Computed values

DSH run on RbKAuSb (P21/m), Va(Rb) (q = 0), 32-atom cell finished: calculated largest energy gap near the Fermi level = 1.254 eV, M_tot per cell = 1 μ_B, highest spin moment of any atom = 0.215 μ_B
DFT-HSE06 run on BaCaZnS3 (Cmcm), Hg substituting for Zn, 1 in 6 finished: calculated largest energy gap near the Fermi level = 3.116 eV, calculated energy of the lowest unoccupied state relative to the highest occupied state = 3.116 eV
DFT-PBEsol run on wolframite-type MgMoO4, Pb(Mo), 1 in 4 finished: calculated largest energy gap near the Fermi level = 2.161 eV, calculated energy of the lowest unoccupied state relative to the highest occupied state = 0.000 eV; vs measured: MgMoO4 (C2/m): optical gap = 4.97 eV (the energy at which the edge's Urbach tails converge, from 100 to 500 K, by optical absorption, on a single crystal)
DFT-HSE06 run on Ga2AlN3 (P-4m2), Va(N) (q = 0) (site 1 of 3), 48-atom cell (remark: doubtful) finished: calculated largest energy gap near the Fermi level = 2.092 eV, M_tot per cell = 1 μ_B; vs measured: Ga2AlN3 (alloy, P63mc): band gap = 4.09 eV (film, photoluminescence peak)
GW (G₀W₀@r2SCAN) run on MgZnSnO4 (Cm), S(O) (site 5 of 6), 1 in 16 (remark: doubtful) finished: calculated largest energy gap near the Fermi level = 1.661 eV
HISS+SOC run on tetragonal scheelite BiVO4 (I41/a), Y substituting for V, 12.5% Y finished: calculated largest energy gap near the Fermi level = 3.284 eV, calculated energy of the lowest unoccupied state relative to the highest occupied state = 3.284 eV
DFT-HSE06 run on ordered In0.25Ga0.5Al0.25Sb (I-4), Ge(Al), 1 in 4 finished: calculated largest energy gap near the Fermi level = 0.321 eV, calculated energy of the lowest unoccupied state relative to the highest occupied state = 0.000 eV
DFT-HSE06 run on chalcopyrite AgAlS2, I(S), 1 in 16 finished: calculated largest energy gap near the Fermi level = 2.601 eV, calculated energy of the lowest unoccupied state relative to the highest occupied state = 0.000 eV; vs measured: undoped AgAlS2 (I-42d): band gap = 3.13 eV (single crystal, room-temperature gap)
PBE0 run on ordered Mg0.5Cd0.25Zn0.25O (P4/mmm), Va(Mg) (q = 0) (site 1 of 2), 32-atom cell (remark: doubtful: the moment doesn't fit the electron count, so bands are partly filled on this k-mesh) finished: calculated largest energy gap near the Fermi level = 2.176 eV, calculated energy of the lowest unoccupied state relative to the highest occupied state = 0.000 eV, M_tot per cell = 1.5 μ_B, highest spin moment of any atom = 0.264 μ_B
r2SCAN+D3(BJ)-ATM run on ilmenite-type MgTiO3, Ru(Ti), 1 in 14 finished: calculated largest energy gap near the Fermi level = 1.058 eV, calculated energy of the lowest unoccupied state relative to the highest occupied state = 0.631 eV; vs measured: undoped MgTiO3 (geikielite, R-3): band gap = 3.7 eV
DFT-HSE06 run on K2NiF4-type Ca2SiO4, Sr(Ca), 1 in 10 finished: calculated largest energy gap near the Fermi level = 6.114 eV, calculated energy of the lowest unoccupied state relative to the highest occupied state = 6.114 eV
DSH run on triclinic NbS3, Ge(S) (site 4 of 6), 1 in 24 finished: calculated largest energy gap near the Fermi level = 1.051 eV, calculated energy of the lowest unoccupied state relative to the highest occupied state = 1.051 eV; vs measured: undoped NbS3 (P-1): band gap = 1.0 eV (photoconduction edge)